Computed values

Hf3NbO8 [Amm2], -1% uniaxial strain along [010] / PET-OMat-S (machine-learned potential) / volume: 11.1 Å³/atom
β-Si3N4, uniaxial [0001] strain of -0.75% / PBEsol / lattice constant a: 7.638 Å / lattice constant c: 2.889 Å / density: 3.192 g/cm³ / mean distance to the nearest neighbour: 1.734 Å / shortest distance from Si to its first shell of neighbours: 1.734 Å / longest distance from Si to its first shell of neighbours: 1.741 Å; vs measured: unstrained Si3N4 (β, P63/m): a = 7.608, c = 2.911 Å, density = 3200 kg/m³, or 3.2 g/cm³
AlGa2N3 [Cm] / revPBE+D3(BJ) (remark: doubtful: it includes the strain energy of another functional's geometry) / formation energy: -0.87 eV/atom
EuNi2As2 [I4/mmm] / PBE (remark: doubtful) / density of states within about 0.2 eV of the Fermi level: 0.944 states/eV per atom / spin polarisation near the Fermi level: 47.48 %
CuCo2AlO4 [C2/m], -1.5% (001) biaxial strain / PET-OMAD-S (machine-learned potential) / volume: 9.6 Å³/atom
CaAl2 [I4/mmm] / PBEsol / volume: 21.7 Å³/atom; vs measured: CaAl2 (Fd-3m): volume = 21.49 Å³/atom (diffraction)
BaAu5 [P6/mmm], uniaxial [1-100] strain of +3% / r²SCAN / lattice constant a: 5.935 Å / density: 13.88 g/cm³ / mean distance to the nearest neighbour: 2.904 Å / shortest distance from Au to its first shell of neighbours: 2.812 Å / longest distance from Au to its first shell of neighbours: 2.968 Å / mean transverse strain: -1.203 %; vs measured: unstrained BaAu5 (P6/mmm): a = 5.69, c = 4.542 Å (diffraction)
CsO [Immm], +2% biaxial strain in the (100) plane, other dimensions held / PET-MAD-S 1.6 (machine-learned potential) / energy relative to the unstrained cell: 3.489 meV/atom / mean in-plane stress, positive in tension: 0.936 GPa
ScInN2 [R-3m] / SCAN / hole mass (harmonic mean over directions): 0.420 m_e
PrCoPd [Cmcm] / PBE / lattice constant a: 4.227 Å / lattice constant b: 7.294 Å / lattice constant c: 8.022 Å
Ag2H6SeSO10 [P1] / MACE-MPA-0 (machine-learned potential) / bulk modulus: 22 GPa
ordered Si2.5Ge0.5C2 [R3m], under an applied pressure of 5 GPa / GFN1-xTB (tight binding) / volume: 13.1 Å³/atom
Rb4PtPdF12 [R-3m], under an applied pressure of 6 GPa / PBE / mean electron effective mass: 3.16 m_e
In6PNAs2Sb2 [Cm], +1.2% shear strain between [100] and [010] / r²SCAN / energy relative to the unstrained cell: 0.437 meV/atom / shear stress: 0.423 GPa
AuInSn [P3m1] / revPBE / density of states within about 0.2 eV of the Fermi level: 0.420 states/eV per atom / mean Fermi velocity: 10.46 10⁵ m/s
CdS [P63mc], +1.5% uniaxial strain along [0001] / Stillinger-Weber (force field) / volume: 25.1 Å³/atom; vs measured: unstrained CdS (F-43m): volume = 24.81 Å³/atom (diffraction)